Computed values

PuCa$_{2}$Cs$_{3}$Cl$_{9}$ (space group P$\bar{3}$m1) by r2SCAN+U => sizes of spin moments (with spin-orbit coupling, Pu) 5.29 μB, net spin moment (with spin-orbit coupling) 5.86 μB per formula unit
open-framework Si (Si24) by r2SCAN => volume 21 Å³ per atom [observed: Si (Fd-3m): volume = 20.02 Å³/atom (diffraction)]
Sr2IrN (space group P4/mmm) by r2SCAN+rVV10 => bulk modulus 68 GPa
Ni2Pd3Cu (space group P4/mmm) by r2SCAN => interband ε2 (0.5 eV) 83, interband ε2 (0.75 eV) 42, interband ε2 (1 eV) 37, interband ε2 (1.25 eV) 32, interband ε2 (1.5 eV) 28, interband ε2 (2 eV) 18
NdAuSn (space group P63/mmc) by r2SCAN => reflectance (450 nm) 37 %, reflectance (550 nm) 47 %, reflectance (633 nm) 53 %, reflectance (650 nm) 54 %
C7H9CoNO7 (space group P-1) by r2SCAN+U+rVV10 => bulk over shear modulus 2.03, longitudinal sound speed 5.56 km/s, transverse sound speed 3.03 km/s, mean sound speed 3.38 km/s, Debye temperature 490 K, minimum lattice thermal conductivity 1.5 W/(m K)
Y2RuGaC (space group P4/mmm) by r2SCAN => resistivity times mean free path along worst axis 16.5 ×10⁻¹⁶ Ω m²
Ga$_{5}$Au$_{2}$Ba (space group C2/m) by r2SCAN => colour CIELAB (L*) 85, colour CIELAB (a*) 0.00, colour CIELAB (b*) -1, colour CIELAB (C*) 1
Pa$_{2}$AgRb$_{2}$Se$_{6}$ (space group C2/m) by r2SCAN+rVV10 shifted to the HSE06 gap => refractive index at long wavelengths 2.56, electronic permittivity 6.56, refractive index at 589 nm 2.59, birefringence at long wavelengths 0.660, birefringence at 589 nm 0.503, onset of direct absorption at 1 per μm 1.11 eV
Sc3AsTe3 (space group P63/m) by r2SCAN+rVV10 => plasma frequency 0.82 eV, rms Fermi velocity 3.24 ×10⁵ m/s, resistivity times mean free path 299 ×10⁻¹⁶ Ω m², lowest plasma frequency 0.43 eV, highest plasma frequency 1.28 eV, resistivity times mean free path along best axis 124 ×10⁻¹⁶ Ω m²
Pd$_{7}$LaP$_{2}$ (space group I4/mmm) by r2SCAN => mean interband ε2 from 800 to 2500 nm 23
AgBaP (space group P$\bar{6}$m2) by HSE06 => calculated least direct gap 1.43 eV, calculated band gap with spin-orbit coupling 0.65 eV